Simulation summary

r²SCAN run on tetragonal Zn2Sn5P8 (P-42m) finished: formation energy per atom = -0.1 eV per atom
r2SCAN+D4 run on orthorhombic HfTe6 (Cmcm) finished: average volume per atom = 35 Å^3/atom
diffusion Monte Carlo on cohesion (with LDA's fixed nodes, against r2SCAN) run on trigonal Ca6Y2O9 (P-3m1) finished: diffusion Monte Carlo correction to the cohesive energy = -0.13 eV per atom
r²SCAN run on triclinic MnGaO3 (P-1) finished: formation energy per atom = -2.1 eV per atom
r²SCAN run on triclinic Ca8Mn15BeP16 (P1) finished: formation energy per atom = -1.0 eV per atom
r²SCAN run on monoclinic CdZnSi2P4 (Pc) finished: magnetic moment per atom = 0.0 μ_B/atom
r2SCAN+rVV10 run on hexagonal Na3Zn2AuO3 (P-62m) finished: average volume per atom = 18 Å^3/atom
r²SCAN run on orthorhombic TaMoCN (Pmm2) finished: magnetic moment per atom = 0.0 μ_B/atom
r²SCAN run on half-Heusler TiRhSn finished: G = 34 GPa, tensile modulus = 94 GPa
PBEsol run on hexagonal CaAgP (P63/mmc) finished: D_calc = 4.91 g/cm^3, signed distance to the hull of all other phases (positive above) = 36 meV atom⁻¹
HSE06 run on rhombohedral Ca3TeO6 (R-3) finished: computed energy band gap = 5.1 eV
r2SCAN+rVV10 run on trigonal Mg2Sb4SiI8 (P3m1) finished: D_calc = 4.69 g/cm^3, signed distance to the hull of all other phases (positive above) = 40 meV atom⁻¹, atomization energy per atom = 2.67 eV per atom
r²SCAN run on tetragonal Hf2Nb4Ge6Sb5Te (P4mm) finished: signed distance to the hull of all other phases (positive above) = 18 meV atom⁻¹, atomization energy per atom = 4.71 eV per atom
r²SCAN run on TaNiGe (Pnma) finished: D_calc = 12.37 g/cm^3, signed distance to the hull of all other phases (positive above) = -77 meV atom⁻¹, atomization energy per atom = 5.95 eV per atom, electronic density of states at the Fermi level N(EF) = 0.45 per eV per atom
r2SCAN+rVV10 run on trigonal Sc18Sn4N17 (P-3m1) finished: D_calc = 4.96 g/cm^3, signed distance to the hull of all other phases (positive above) = 20 meV atom⁻¹, atomization energy per atom = 6.38 eV per atom, electronic density of states at the Fermi level N(EF) = 0.13 per eV per atom
HSE06 run on β-Y2Si2O7 (C2/m) finished: computed smallest direct gap = 6.62 eV
r²SCAN run on 2H-CuAlO2 (P63/mmc), temperature: 300, carriers: electrons, doping: 19 finished: input longitudinal modulus for the AMSET calculation = 307 GPa
a learned potential, on slabs that it relaxed and DFT didn't run on cubic TiW3 (Fm-3m) finished: area-weighted surface energy of the Wulff shape (MLIP-relaxed slabs, no DFT relaxation) = 3.59 J/m², area fraction of the dominant facet family in the Wulff shape (MLIP-relaxed slabs, no DFT relaxation) = 51 %, equilibrium crystal shape (ECS) flatness (slabs relaxed by ML potential, not DFT) = 1, elongation of the Wulff construction from slabs optimized with a machine learning interatomic potential but not with DFT = 1, Wulff shape sphericity (MLIP-relaxed slabs, no DFT relaxation) = 0.97
r²SCAN run on tetragonal Mn2FeRh3Sb2 (P-4m2) finished: formation energy per atom = -0.4 eV per atom
r2SCAN+rVV10 run on orthorhombic K2AgBi (Cmcm), point defect V_Ag[0], Ag-rich regime finished: E_form = 0.9 eV
r²SCAN run on Al2Ti3O2N4 (R-3m) finished: G = 89 GPa, tensile modulus = 215 GPa
r²SCAN run on cubic Ti3NbN4 (Pm-3m) finished: elongation of the crystal's equilibrium form = 1, flatness of the equilibrium crystal habit = 1, area fraction of the dominant facet family in the Wulff shape = 100 %, mean specific surface energy of the Wulff polyhedron = 1.49 J/m², formation energy ΔEf for a 5 nm crystallite = -1.603 eV per atom
optB86b-vdW run on CuBeTe2 (P-3m1) finished: formation energy per atom = -0.1 eV per atom
r²SCAN run on LuZn3AuO5 (R3m) finished: magnetic moment per atom = 0.0 μ_B/atom
r2SCAN+rVV10 run on hexagonal close-packed Zn finished: magnetic moment per atom = 0.0 μ_B/atom
r²SCAN run on VCu4 (I4/m), no spin finished: formation energy per atom = 0.1 eV per atom
r2SCAN+rVV10 run on orthorhombic HgCd3Te4(133) slab (Amm2) finished: E_surf = 0.3 J/m²
PBEsol run on Ti2Al5Ge (Cmmm), (010) surface finished: work function φ = 4.1 eV
r2SCAN+rVV10 run on orthorhombic Cd2Si2SbAs3 (P2221) finished: average volume per atom = 25 Å^3/atom
HSE06 run on orthorhombic InGaN2 (Pmc21) finished: computed smallest direct gap = 1.59 eV [observed: In0.5Ga0.5N (alloy, wurtzite, P63mc): band gap = 1.75 eV (film, 295 K, optical absorption)]
r2SCAN+U+rVV10 run on triclinic MgMn2Si4O12 (P-1) finished: D_calc = 3.26 g/cm^3, signed distance to the hull of all other phases (positive above) = 21 meV atom⁻¹
HSE06 run on trigonal Li12Mg3Zr6N14 (P-3) finished: computed energy band gap = 3.1 eV